Calculations on Nb7 Pt4 Ta1 [I4mm, tetragonal] with r²SCAN yield an average DOS within approximately ±0.4 eV of the Fermi level of 0.779 states/eV per atom, a highest Γ-point phonon frequency of the simulation cell of 235.2 1/cm and an energy of mixing ΔE_mix (reference states: Nb2Pt and Ta2Pt, both in space group P4/nmm) of 5.345 meV atom⁻¹.
With GGA-PBEsol, we obtain for Hf2TaC2N [I4mm] an atomic volume of 11.5 Å^3/atom.
With GGA-PBEsol, we obtain for Ti3TaN [Pm-3m] (remark: without LO-TO splitting) a top zone-centre optical mode of 604 1/cm.
With GGA-PBEsol, we obtain for Ba1 Pt1 Sn2 Tl1 [Imm2, orthorhombic] (remark: without LO-TO splitting) a top zone-centre optical mode of 175 1/cm.
With r2SCAN+D3(BJ), we obtain for HfTa2Pt2S10 [C2/m] (remark: without LO-TO splitting) a top zone-centre optical mode of 377 1/cm.
Calculations on alpha-O [C2/m, monoclinic] (at 3 GPa) with sX-LDA (remark: without LO-TO splitting) yield a top zone-centre optical mode of 1837 1/cm.
Calculations on As1 Pd1 Sb1 [Pmn21, orthorhombic] (+1.6% biaxial strain parallel to (001)) with r²SCAN yield a lattice constant a of 4.014 Å, a b of 5.203 Å, a cell parameter along the c axis of 6.264 Å, a density of 7.695 g/cm³, an average nearest-neighbor distance of 2.559 Å and a shortest Pd–neighbor distance in the first coordination shell of 2.515 Å.
With GGA-PBEsol, we obtain for L10 NiFe [P4/mmm] (+1.5% biaxial strain in the (110) plane) a lowest optical phonon frequency at Γ (imaginary shown as negative) of 198.6 1/cm.
Calculations on Ru1 Ta1 W4 [P-3m1, trigonal] with r²SCAN yield an atomic volume of 15.8 Å^3/atom.
Calculations on Pd3 W1 [I4/mmm, tetragonal] with WC yield an average DOS within approximately ±0.2 eV of the Fermi level of 0.666 states/eV per atom and an average electron speed at the Fermi level of 3.844 10⁵ m/s.
Calculations on Al3 As8 Ga1 In4 [P-4m2, tetragonal] with TASK yield a mh* (harmonic average over directions) of 0.200 m_e.
With DFT-LDA, we obtain for Al1 Ga1 P2 [P3m1, trigonal] (+3% strain along the [11-20] axis, no transverse cell relaxation) a strain energy of 8.617 meV atom⁻¹ and a uniaxial stress (tension positive) of 4.559 GPa.
With PBEsol+SOC, we obtain for B4 W1 Zr1 [Immm, orthorhombic] an average DOS within approximately ±0.2 eV of the Fermi level of 0.275 states/eV per atom.
With r2SCAN+D3(BJ), we obtain for Cd2 Cs1 K1 O1 Se2 [Cm, monoclinic] an electron effective mass m* of 0.24 m_e.
With GGA-PBEsol, we obtain for Be1 Ge1 Na2 Se4 [I-4, tetragonal] (remark: doubtful) an electron effective mass m* of 1.68 m_e.
Calculations on As1 P1 Sr2 Zn1 [Cmc21, orthorhombic] with GGA-PBEsol yield a mh* (harmonic average over directions) of 0.280 m_e, a modulus of rigidity (Hill average) of 30.47 GPa, an isotropic Young's modulus in the Voigt–Reuss–Hill (VRH) scheme of 75.93 GPa, a polycrystalline Poisson's ratio ν (Hill average) of 0.246 and a speed of sound (longitudinal, polycrystalline) of 4.463 km/s.
Calculations on Ag1 Au5 Ti2 [Cmmm, orthorhombic] with DFT-LDA (remark: doubtful: it includes the strain energy of another functional's geometry) yield a formation energy from the elements of -0.29 eV per atom.
Calculations on Hf1 Ni2 Sc1 [Cmmm, orthorhombic] with PBEsol+DMFT yield a maximum dynamically screened moment of a d shell in the paramagnetic state of 0.075 μ_B, a largest equal-time local magnetic moment of any d shell of 1.034 μ_B and a QP mass enhancement of 1.166.
With GGA-PBEsol, we obtain for Ca1 Rh2 Si1 Tl1 [I4mm, tetragonal] (at 5 GPa) an atomic volume of 18.2 Å^3/atom.
Calculations on B3AlN3As [Pm] with GGA-PBEsol yield an atomic volume of 10.0 Å^3/atom.
Calculations on AlB2-type CrB2 (shear strain of +0.75% between the [1-100] and [11-20] directions) with HSE yield an average DOS within approximately ±0.2 eV of the Fermi level of 0.172 states/eV per atom, a spin polarisation in the vicinity of the Fermi level of 6.75 %, a largest atomic spin magnetic moment of 2.475 μ_B, a strain energy of 0.391 meV atom⁻¹ and a shear component of the stress tensor of 2.084 GPa. When CrB2 (P6/mmm) is measured, the ordered moment is 0.5 μB (for Cr, in a cycloidal order, by neutron scattering, on a very thin sample).
Calculations on LaAgGa6 [P4/mmm] with r2SCAN+SOC yield an average DOS within approximately ±0.2 eV of the Fermi level of 0.227 states/eV per atom.
With MS-B86bl, we obtain for Al1 Ga5 N6 [Cmmm, orthorhombic] (+2% biaxial strain parallel to (001)) a strain energy of 8.308 meV atom⁻¹ and an average in-plane stress (tensile positive) of 6.208 GPa.
With rigid-ion Morse (force field), we obtain for Ge2 Mg3 O8 Zn1 [R-3m, rhombohedral] an elastic modulus C44 of 78.77 GPa, a polycrystalline Poisson's ratio ν (Hill average) of 0.286, a speed of sound (longitudinal, polycrystalline) of 7.796 km/s, an aggregate shear-wave velocity VS of 4.268 km/s and a Debye characteristic temperature from elastic data of 651.4 K.